Simulation summary

[MS0] SrPdAu4 in F-43m: density of states within about 0.2 eV of the Fermi level = 0.197 states/eV per atom
[LDA] HfVSi2C4 in P3m1: density of states within about 0.2 eV of the Fermi level = 0.292 states/eV per atom
[GGA-PBEsol] GeLa2Ni2Si in P-6m2, No. 187: density of states within about 0.2 eV of the Fermi level = 1.004 states/eV per atom, shear modulus (Hill average) = 29.39 GPa, Young's modulus (Hill average) = 80.10 GPa, elastic constant C11 = 145.4 GPa, elastic constant C12 = 98.23 GPa, elastic constant C13 = 67.43 GPa
[HSE] BaRhNiGa2 in I-4m2: density of states within about 0.2 eV of the Fermi level = 0.325 states/eV per atom
[vdW-DF3-opt1] MoNb2Zr in P4/mmm, No. 123: density of states within about 0.2 eV of the Fermi level = 1.176 states/eV per atom, mean Fermi velocity = 4.412 10⁵ m/s
[r2SCAN-L] AlPt6Ti in P4/mmm, No. 123: density of states within about 0.2 eV of the Fermi level = 0.532 states/eV per atom
[LDA] CsCl-type CoSi in Pm-3m, +2.25% shear strain between [001] and [110]: density of states within about 0.2 eV of the Fermi level = 1.026 states/eV per atom, mean Fermi velocity = 2.541 10⁵ m/s, spin polarisation near the Fermi level = -23.10 %, largest spin moment on one atom = 0.162 μB, energy relative to the unstrained cell = 1.299 meV/atom, shear stress = 1.877 GPa
[optB88-vdW] CuSn2Ti6 in P-62m, No. 189: density of states within about 0.2 eV of the Fermi level = 1.146 states/eV per atom
[LDA] AgCaSi2Zn in I-4m2, No. 119, +3% biaxial strain parallel to (001), zero out-of-plane strain: density of states within about 0.2 eV of the Fermi level = 0.221 states/eV per atom, energy relative to the unstrained cell = 18.13 meV/atom, mean in-plane stress, positive in tension = 5.157 GPa
[r²SCAN] TiAgZnCd in P4mm, on the lattice of TiAgZnIn: density of states within about 0.2 eV of the Fermi level = 0.702 states/eV per atom, mean Fermi velocity = 4.114 10⁵ m/s, Drude plasma energy (mean over directions) = 4.752 eV, Drude plasma energy (in the basal plane) = 4.840 eV, Drude plasma energy (along c) = 4.571 eV, resistivity times mean free path, ρλ (mean over directions) = 10.82 10⁻¹⁶ Ω m²
[OFR2] La3SnO in Pm-3m, +0.8% biaxial strain in the (001) plane: density of states within about 0.2 eV of the Fermi level = 0.962 states/eV per atom, energy relative to the unstrained cell = 1.525 meV/atom, mean in-plane stress, positive in tension = 1.272 GPa
[r²SCAN] As3BN4 in P-43m, No. 215, in the In3BN4 lattice: density of states within about 0.2 eV of the Fermi level = 0.553 states/eV per atom
[LDA] BiGa4NP2 in Pmm2, No. 25: density of states within about 0.2 eV of the Fermi level = 0.230 states/eV per atom
[BEEF-vdW] TiW2C2 in Immm: density of states within about 0.2 eV of the Fermi level = 0.424 states/eV per atom
[vdW-DF3-opt2] Nb3V2Cr in Cmmm, +2.4% biaxial strain in the (001) plane: density of states within about 0.2 eV of the Fermi level = 1.452 states/eV per atom
[HSE] CoTa2 in I4/mcm, No. 140, -3% biaxial strain parallel to (001), zero out-of-plane strain: density of states within about 0.2 eV of the Fermi level = 0.588 states/eV per atom, energy relative to the unstrained cell = 53.78 meV/atom, mean in-plane stress, positive in tension = -20.16 GPa
[HSE] C5Cr4 in I4/m, No. 87: density of states within about 0.2 eV of the Fermi level = 0.457 states/eV per atom
[GGA-PBEsol] GaHfTaZn in I-4m2, No. 119: density of states within about 0.2 eV of the Fermi level = 0.552 states/eV per atom, mean Fermi velocity = 4.779 10⁵ m/s, shear modulus (Hill average) = 67.61 GPa, Young's modulus (Hill average) = 176.0 GPa, elastic constant C11 = 199.1 GPa, elastic constant C12 = 141.7 GPa
[BEEF-vdW] NbS2 (niobium disulfide) in R-3m, No. 166, under 1 GPa pressure: density of states within about 0.2 eV of the Fermi level = 0.630 states/eV per atom, mean Fermi velocity = 4.142 10⁵ m/s
[HSE] BiIrO6Pb2 in R-3, No. 148: density of states within about 0.2 eV of the Fermi level = 0.358 states/eV per atom
[HSE] B6NbV2 in P6/mmm, No. 191: density of states within about 0.2 eV of the Fermi level = 0.326 states/eV per atom
[HSE] TiVC in P4/nmm: density of states within about 0.2 eV of the Fermi level = 0.476 states/eV per atom
[GGA-PBEsol] Pd8Te in I4/mmm, +1% uniaxial strain along [001]: density of states within about 0.2 eV of the Fermi level = 1.034 states/eV per atom, energy relative to the unstrained cell = 0.332 meV/atom, uniaxial stress, positive in tension = 0.748 GPa
[GGA-PBEsol] InSTl in Cmcm, No. 63: density of states within about 0.2 eV of the Fermi level = 0.196 states/eV per atom
[LAK] BaIrO6Rh in P312, No. 149, +1% uniaxial deformation along [0001]: density of states within about 0.2 eV of the Fermi level = 0.375 states/eV per atom
[MS1] ScPdGa5 in P4/mmm: density of states within about 0.2 eV of the Fermi level = 0.331 states/eV per atom
[GGA-PBEsol] Hg3KNa2PSb in R3m, No. 160: density of states within about 0.2 eV of the Fermi level = 0.413 states/eV per atom
[AM05] HfMo2N4Nb in P2/m, No. 10: density of states within about 0.2 eV of the Fermi level = 0.405 states/eV per atom
[GGA-PBEsol] BaGeMn in P4/nmm, No. 129 (remark: doubtful: it relaxed to a cell whose proportions differ from the given one's by over 8%): density of states within about 0.2 eV of the Fermi level = 0.821 states/eV per atom, spin polarisation near the Fermi level = -40.84 %, largest spin moment on one atom = 2.355 μB [observed: ordered moment 3.7 μB (powder, for Mn, neutron diffraction)]
[GGA-PBEsol] Cd2Fe3Si in R-3m, +2.4% biaxial strain in the (0001) plane: density of states within about 0.2 eV of the Fermi level = 0.776 states/eV per atom, spin polarisation near the Fermi level = -55.31 %, largest spin moment on one atom = 2.057 μB, mean in-plane stress, positive in tension = 5.494 GPa
[r²SCAN] Rh5Cu in P4/mmm, at 12 GPa: density of states within about 0.2 eV of the Fermi level = 1.182 states/eV per atom
[HSE] Cd3S2Se2Sn in Cmmm, No. 65, in the Pb3SnS2Se2 lattice: density of states within about 0.2 eV of the Fermi level = 0.089 states/eV per atom